{"compound": "SiGe", "space_group": "P-3m1, No. 164", "system": "+1.2% (0001) biaxial strain", "method": "GW (G0W0@PBE)", "remark": "doubtful: the step to a band edge, which was taken from another method's bands, may not hold here", "theoretical VBM–CBM gap [eV]": 0.7, "expt.": "Si0.5Ge0.5 (alloy, amorphous): optical gap 1.45 eV (film, hydrogenated a-Si,Ge:H, about 50 at.% Ge, glow discharge, Tauc plot)"}
{"compound": "vanadium dioxide(B)", "method": "GGA-PBEsol", "shortest V nearest-neighbor distance [Å]": 1.703}
{"compound": "Al2NP", "space_group": "R3m", "system": "+1.5% biaxial strain in the (0001) plane", "method": "r²SCAN", "theoretical VBM–CBM gap [eV]": 0.0}
{"compound": "SnSi₃Ge₄", "space_group": "P3m1, No. 156", "method": "PBEsol+SOC", "average DOS within approximately ±0.2 eV of the Fermi level [states/eV per atom]": 0.045}
{"compound": "LaScO₃ (lanthanum scandate)", "space_group": "P3m1, No. 156", "system": "under an applied pressure of 2 GPa", "method": "r²SCAN", "theoretical lowest direct bandgap [eV]": 4.239, "expt.": "LaScO3 (Pnma) at ambient pressure: band gap 6.0 eV (onset of optical conductivity)"}
{"compound": "Ag₃CuCo₂Sn₂", "space_group": "P-4m2, No. 115", "method": "GGA-PBEsol", "mean atomic volume [Å³ per atom]": 15}
{"compound": "Co₂AgCu", "space_group": "R3m, No. 160", "system": "+1% (0001) biaxial strain", "method": "SevenNet-0 (machine-learned potential)", "mean atomic volume [Å³ per atom]": 13}
{"compound": "B2 PtAl", "space_group": "Pm-3m", "system": "-1.5% biaxial strain in the (001) plane", "method": "PET-OMAD-S (machine-learned potential)", "remark": "without LO-TO splitting", "highest-frequency Γ mode without LO–TO splitting [cm-1]": 233}
{"compound": "PbSe₂O₅ (lead diselenite)", "space_group": "P2₁/c, No. 14", "system": "[010] axis strained uniaxially by -0.5%", "method": "HSE06@PBE", "theoretical VBM–CBM gap [eV]": 4.5}
{"compound": "Mg₆ZnSn", "space_group": "P4/mmm, No. 123", "method": "SevenNet-0 (machine-learned potential)", "bulk modulus B [GPa]": 40}
{"compound": "HgBe7S6Te2", "space_group": "P3m1", "method": "GGA-PBEsol", "remark": "doubtful", "effective mass of electrons [mₑ]": 0.70}
{"compound": "NbTaCSi", "space_group": "R3m, No. 160", "method": "SevenNet-0 (machine-learned potential)", "C44 [GPa]": 85.00, "isotropic Poisson ratio (VRH)": 0.357, "longitudinal wave velocity of the polycrystalline aggregate [km/s]": 5.622, "polycrystalline transverse sound velocity [km/s]": 2.652, "Θ_D (elastic) [K]": 366.6}